Calculated properties

formula; symmetry; functional; result; lab value
Cs2MgCd2Te4 (cesium magnesium cadmium telluride); C2/m; r²SCAN+rVV10 shifted to the HSE06 gap; "589 nm index of refraction with vibration direction nearly normal to (001) 2.60; refractive index n along [010] at λ = 589 nm 2.67; refractive index at 589 nm in a direction 3° from the a axis 2.77"; -
Cs2LiPdF6; C2/m; r²SCAN shifted to the HSE06 gap; "refractive index n along [010] at λ = 589 nm 1.59; refractive index at 589 nm in a direction 11° from the a axis 1.61; index of refraction at 589 nm for light polarized 11° from the c-axis 1.65"; -
ferruccite (NaBF4); Cmcm; r²SCAN shifted to the HSE06 gap; "refractive index along the a axis at 589 nm 1.32; refractive index n along [010] at λ = 589 nm 1.33; n (E ∥ c, λ = 589 nm) 1.32"; refractive index 1.3068 (at 589 nm, greatest principal value, optical mineralogy)
PCl5; C2/m; r²SCAN+rVV10 shifted to the HSE06 gap; "index of refraction at 589 nm for light polarized 11° from the c-axis 1.90; refractive index at 589 nm in a direction 21° from the a axis 1.98; refractive index n along [010] at λ = 589 nm 2.03"; PCl5 (tetragonal, P4/n): refractive index 1.674 (single crystal, at 589 nm, in the basal plane)
KZn(HSO4)(SO4)·2H2O; P1; r²SCAN shifted to the HSE06 gap; "index of refraction at 589 nm for light polarized 49° from the c-axis 1.55; refractive index at 589 nm in a direction 38° from the a axis 1.57; n(589 nm) at 31° from the b axis 1.57"; -
ScB3O6; C2; r²SCAN shifted to the HSE06 gap; "refractive index n along [010] at λ = 589 nm 1.60; refractive index at 589 nm in a direction 24° from the a axis 1.61; index of refraction at 589 nm for light polarized 19° from the c-axis 1.70"; -
CsAgC2 (cesium silver carbide); P42/mmc; r²SCAN shifted to the HSE06 gap; "refractive index perpendicular to the c axis at 589 nm 1.94; n (E ∥ c, λ = 589 nm) 1.72"; -
RbSmCdCl6; P-31c; r²SCAN+rVV10 shifted to the HSE06 gap; "refractive index perpendicular to the c axis at 589 nm 1.71; n (E ∥ c, λ = 589 nm) 1.69"; -